Simulation summary

[HSEsol] tetragonal magnesium zinc oxide Mg5ZnO6 (P-4m2, #115): theoretical band-gap energy = 3.91 eV
[PBEsol+DMFT] TiNb4C4 (I4/m): theoretical band-gap energy = 0.00 eV
[r²SCAN+D3(BJ)] HfZrN2 (Pmmn): theoretical band-gap energy = 0.00 eV
[r²SCAN-L] orthorhombic PtGeTe (Pca21, #29), (0 1 0)-oriented surface, thickness t = 12.6 Å (remark: doubtful: the gap is so narrow that the bands may be crossed or inverted): theoretical band-gap energy = 0.03 eV
[revTPSS] LaPd2Rh2Hg (Imm2): theoretical band-gap energy = 0.00 eV
[rev-vdW-DF2] tetragonal intermetallic SrAu2Al2 (I4/mmm, #139), (1 0 0)-oriented surface, thickness t = 4.3 Å: theoretical band-gap energy = 0.00 eV
[optB88-vdW] Nb8In (I4/mmm), (110) surface, 13.9 Å film: theoretical band-gap energy = 0.00 eV
[EV93] orthorhombic Al3In2P3As2 (Imm2, #44): theoretical band-gap energy = 1.75 eV
[PBEsol] LaScO3 (P-6m2), (11-20) surface, 17.8 Å film: theoretical band-gap energy = 0.65 eV [lab value: bulk LaScO3 (Pnma): band gap = 6.0 eV (onset of optical conductivity)]
[HSE06] tetragonal intermetallic Zr5Fe4Rh (P4/mmm, #123), (1 0 1)-oriented surface, thickness t = 9.3 Å: theoretical band-gap energy = 0.00 eV
[HSE06] orthorhombic mercury zinc sulfide HgZnS2 (Pna21, #33), (0 1 0)-oriented surface, thickness t = 11.9 Å: theoretical band-gap energy = 2.32 eV
[HSE06] tetragonal intermetallic CaSc4Zn5 (P4/mmm, #123), (1 0 1)-oriented surface, thickness t = 6.6 Å: theoretical band-gap energy = 0.00 eV